| compound | symmetry | case | functional | volume per atom [Å^3/atom] | experiment |
|---|---|---|---|---|---|
| monoclinic AgAuIn4Sn4 | C2 | (010) in-plane biaxial strain of +2.4% | PBEsol | 25 | - |
| tetragonal Pb6S3Se2Te | P4/mmm | pressure: 0.5 GPa | PBEsol | 28 | - |
| rocksalt CZr | - | - | r2SCAN | 13 | volume 12.98 Å³/atom (298 K, diffraction) |
| orthorhombic GeMg6SiSn | Imm2 | - | PET-OMat-S (machine-learned potential) | 23 | - |